First-principles data

Calculations on a two-dimensional (2D) nanosheet of alpha-tin monoxide (P4/nmm) (3-layer) with r²SCAN+rVV10 yield a cleaving energy of 0.5 J/m^2. Calculations on Cr2Te4V (C2/m) with PBEsol yield an average DOS within approximately ±0.2 eV of the Fermi level of 0.525 states/eV per atom, a spin polarization near the Fermi level of 75.14 % and a maximum spin magnetic moment on a single atom of 3.734 Bohr magnetons. Calculations on CdCO3 (Pnma) with MACE-MPA-0 (machine-learned potential) yield a volume per atom of 12 Å3/atom. In the lab, CdCO3 (R-3c) shows a volume of 11.39 Å³/atom (diffraction). Calculations on trivanadium tetrasulfide (P6_3/m) with r²SCAN yield an average DOS within approximately ±0.4 eV of the Fermi level of 0.510 states/eV per atom. Calculations on a (001)-oriented surface of thenardite (sodium sulfate) (15.4 Å slab) with WC (remark: doubtful: it includes the strain energy of another functional's geometry) yield a surface energy γ of 0.4 J/m^2. With PBEsol, we obtain for Sr2TiMnO6 (P4/mmm) (remark: not the ground state) a magnetic moment of 0.3 μB per atom. Calculations on the point defect Cu_Mn (next to 2 N) in CGa2Mn6N (P4/mmm) (x_Cu = 8.33%) with r²SCAN yield an average DOS within approximately ±0.4 eV of the Fermi level of 0.532 states/eV per atom, a spin polarization near the Fermi level of -31.24 %, a net μ_spin per cell of 31.44 Bohr magnetons and a maximum spin magnetic moment on a single atom of 3.012 Bohr magnetons. With HSE06, we obtain for a sheet of tetragonal AgI (P4/nmm) (2 layers) a calculated direct gap E_g,dir of 2.701 eV. When bulk AgI (wurtzite, P63mc) is measured, the band gap is 2.8 eV (300 K). Calculations on Ti2RuCN2 (Imm2) with PBEsol (remark: doubtful: it relaxed to a cell whose proportions differ from the given one's by over 8%) yield an average DOS within approximately ±0.4 eV of the Fermi level of 0.258 states/eV per atom. With HSE06@PBE, we obtain for a (11-20)-oriented film of cesium oxide (thickness ≈ 8 Å, Rb substituted for the outermost Cs) a calculated direct gap E_g,dir of 1.672 eV. With PBEsol, we obtain for BrKO4 (I4_1/a) a frequency of the lowest Γ-point optical mode (negative values denote imaginary frequencies) of 69.16 cm^-1. With r²SCAN, we obtain for the (100) surface of WTaO4 (P-421m) (7.5 Å film) an average DOS within approximately ±0.2 eV of the Fermi level of 0.145 states/eV per atom. With LDA, we obtain for the point defect As_S in a sheet of Hf3SSe5 (substituted fraction x = 1/4) (remark: doubtful) an E_vac − E_F of 6.0 eV. Calculations on the tin carbide(10-10) surface (P6_3mc) (9.2 Å thick hydrogen-passivated film) with HSEsol yield a calculated band-gap energy of 2.7 eV. Calculations on Se8TaW3 (P-6m2) with rev-vdW-DF2 (remark: doubtful: it includes the strain energy of another functional's geometry) yield an enthalpy of formation of -0.6 eV atom⁻¹. With HSE06, we obtain for CaHf2O6Pb (Pmm2) a calculated band-gap energy of 4.6 eV. Calculations on a sheet of Bi3SbSe6 with PBEsol yield an a of 4.080 Å, a length of lattice vector b of 7.074 Å and a geometric thickness (center to center of the outermost atoms) of 6.963 Å. Calculations on the epsilon-Au3In(100) surface (9.4 Å slab) with PBEsol yield an average nearest-neighbor distance of 2.902 Å, a vertical distance between the film's topmost and bottommost nuclei of 7.509 Å and a shortest interatomic distance of 2.888 Å. Calculations on Ge3La2Ru6Si (P-6m2) with PET-OMAD-S (machine-learned potential) yield a volume per atom of 17 Å3/atom. Calculations on a neutral K vacancy (5-fold site) in K4PtNiH4 (P4/mmm) (30-atom cell, from the pure elements) with PBEsol yield an E_form of 1.0 eV. With PBE+D3(BJ), we obtain for Sb substituting for Hf in HfSSe (P3m1) (1 in 9) a substitution energy E_sub of 4.3 eV. With r²SCAN+rVV10, we obtain for Sb8Se5S7 (Pm) a hole effective mass (harmonic mean over directions) of 0.674 m_e. With PBE, we obtain for AlN3Sc2 (Immm) an a of 3.085 Å, a length of lattice vector b of 4.466 Å and a unit-cell parameter c of 9.236 Å. With r²SCAN, we obtain for Na2NbO6Ta (R3) (remark: doubtful: it includes the strain energy of another functional's geometry) a ΔH_mix relative to NaNbO3 (R3c) and NaTaO3 (R3c) of 1.527 meV per atom. Calculations on Co6NbTa (P4/mmm) with PBE yield an a of 3.632 Å and a unit-cell parameter c of 7.262 Å. Calculations on GeSi3 (C2/m) with PBE yield a volume per atom of 21 Å3/atom. With PBE, we obtain for hafnium titanate (P2_1/m) a theoretical density of 7.280 g/cm³, an average nearest-neighbor distance of 1.984 Å, an a of 5.343 Å, a length of lattice vector b of 3.427 Å, a unit-cell parameter c of 7.439 Å and a lattice parameter β (conventional cell) of 103.5 deg. When HfTiO4 (Pbcn) is measured, the density is 7.21 g/cm³. With PBEsol, we obtain for the (010) surface of V2SbTeS (P21/m) (11.6 Å film) a surface energy γ of 1.1 J/m^2. Calculations on a (110)-oriented film of HfRu (thickness ≈ 11 Å, Ga substituted for the outermost Hf) with PBEsol yield an average DOS within approximately ±0.2 eV of the Fermi level of 0.358 states/eV per atom. Calculations on the CNTaTi(11-20) surface (R3m) (4.6 Å slab) with PBE yield an average DOS within approximately ±0.2 eV of the Fermi level of 0.475 states/eV per atom. With PBEsol, we obtain for the (110) surface of MgO (Fm-3m) (19.3 Å film) a calculated direct gap E_g,dir of 2.215 eV. When bulk MgO (Fm-3m) is measured, the band gap is 7.7 eV (direct, optical). Calculations on the point defect P_Ge in GeSi7 (R3m) (substituted fraction x = 1/4) with PBEsol (remark: doubtful: it includes the strain energy of another functional's geometry) yield a substitution energy E_sub of 0.1 eV.